{"formula": "Zn2BeTe3", "sg": "Cc", "xc": "hybrid DFT (HSE06)", "formation energy [eV/atom]": -0.57}
{"formula": "LiMg2In3", "sg": "Pmma", "xc": "DFT (r2SCAN)", "formation energy [eV/atom]": -0.18}
{"formula": "Tl2IF", "sg": "R-3m", "xc": "r²SCAN+rVV10", "formation energy [eV/atom]": -1.24}
{"formula": "RhSbTe", "sg": "P21/c", "xc": "DFT (r2SCAN)", "formation energy [eV/atom]": -0.56}
{"formula": "Th2Pd2S", "sg": "I4/mmm", "xc": "r²SCAN+rVV10", "formation energy [eV/atom]": -1.37}
{"formula": "Sc2GeB2", "sg": "P-6m2", "xc": "DFT (r2SCAN)", "formation energy [eV/atom]": -0.77}
{"formula": "HoPd2Tl", "sg": "Fm-3m", "xc": "DFT (r2SCAN)", "formation energy [eV/atom]": -0.71}
{"formula": "CaMgTl2", "sg": "Fm-3m", "xc": "DFT (PBEsol)", "formation energy [eV/atom]": -0.34}
{"formula": "AgCd2InSe4", "sg": "Pmn21", "xc": "r²SCAN+rVV10", "formation energy [eV/atom]": -0.61}
{"formula": "TlPb2S2Cl", "sg": "Cmme", "xc": "r²SCAN+rVV10", "formation energy [eV/atom]": -0.82}
{"formula": "BaTl2Bi2S2", "sg": "R-3m", "xc": "r²SCAN+rVV10", "formation energy [eV/atom]": -0.86}
{"formula": "Cs2AgBiCl6 double perovskite", "sg": "Fm-3m", "xc": "DFT (r2SCAN)", "formation energy [eV/atom]": -1.59}
{"formula": "Rb2TlIBr2", "sg": "P-3m1", "xc": "DFT (r2SCAN)", "formation energy [eV/atom]": -1.53}
{"formula": "HgGaF4", "sg": "P-1", "xc": "hybrid DFT (HSE06)", "formation energy [eV/atom]": -2.28}
{"formula": "NiTe2", "sg": "Pa-3", "xc": "DFT (PBEsol)", "formation energy [eV/atom]": -0.23, "observed": "NiTe2 (P-3m1): formation enthalpy = -21 kcal/mol (298 K)"}
{"formula": "TiNbC2", "sg": "R-3m", "xc": "DFT (PBEsol)", "formation energy [eV/atom]": -0.80}
{"formula": "La4As3Te", "sg": "Cmmm", "xc": "DFT (r2SCAN)", "formation energy [eV/atom]": -1.87}
{"formula": "Ta2Nb3S2", "sg": "I4/mmm", "xc": "DFT (r2SCAN)", "formation energy [eV/atom]": -0.66}
{"formula": "La2CoCuI", "sg": "Amm2", "xc": "DFT (r2SCAN)", "formation energy [eV/atom]": -0.60}
{"formula": "Sr2(CO3)(SeO3)", "sg": "Pm", "xc": "DFT (r2SCAN)", "formation energy [eV/atom]": -2.24}
{"formula": "SrIn3", "sg": "Pm-3m", "xc": "DFT (PBEsol)", "formation energy [eV/atom]": -0.34}
{"formula": "LaAu2", "sg": "P6/mmm", "xc": "DFT (r2SCAN)", "formation energy [eV/atom]": -0.89}
{"formula": "GaGeS", "sg": "R-3m", "xc": "HSE06+D3", "formation energy [eV/atom]": -0.46}
{"formula": "fluorite-type MgF2", "sg": "Fm-3m", "xc": "DFT (r2SCAN)", "formation energy [eV/atom]": -3.68, "observed": "MgF2 (P42/mnm): formation enthalpy = -1120 kJ/mol (298 K, thermochemical tables)"}